Calculated properties

- Mg₄NiPt (I422): r2SCAN K_0 74 GPa
- NbSiTe (P4/nmm): r2SCAN+rVV10 elastic shear modulus 36 GPa, E-modulus 90 GPa
- Pt3As2Se9 (P31m): r2SCAN+D4 formation enthalpy -0.3 eV atom⁻¹
- LaGeSbO₆ (P312), temperature: 300, grain: 20: r2SCAN c-axis lattice thermal conductivity at 300 K from the Boltzmann transport equation with r2SCAN 7.52 W m⁻¹ K⁻¹
- Li₂HfNbIrPtGa₂ (R3m): HSE06 with spin-orbit coupling HSE06+SOC band gap indirectness (E_dir − E_g) 0.22 eV
- monoclinic Co₄Al₁₃ (C2/m), (010) slab, ISPIN = 1: r2SCAN surface formation energy 1.4 J/m2
- 3R-silver gallate: HSE06 calculated bandgap 2.0 eV; vs lab value: band gap = 2.5 eV (3-layer polytype, powder, diffuse reflectance)
- ScPtSi (Pnma): r2SCAN volume 17 A^3/atom
- MgNiO₂ (Fd-3m): r2SCAN+U volume 9 A^3/atom
- Rh₃Sn₂Sb (P-62m): PBEsol ρ_calc 9.61 g cm⁻³, energy above the convex hull of competing phases 91 meV/atom, density of states at the Fermi level 0.52 per eV per atom
- KZr2SbSe6 (P-31m): r2SCAN total magnetic moment per atom 0.0 μB per atom
- NaCl-type cadmium(II) selenide: r2SCANh, of the electrons alone, at long wavelengths birefringence 0.000, refractive index 3.002; vs lab value: CdSe (P63mc): size of the birefringence = 0.0195 (single crystal, at 2600 nm), refractive index = 2.56 (low-intensity index)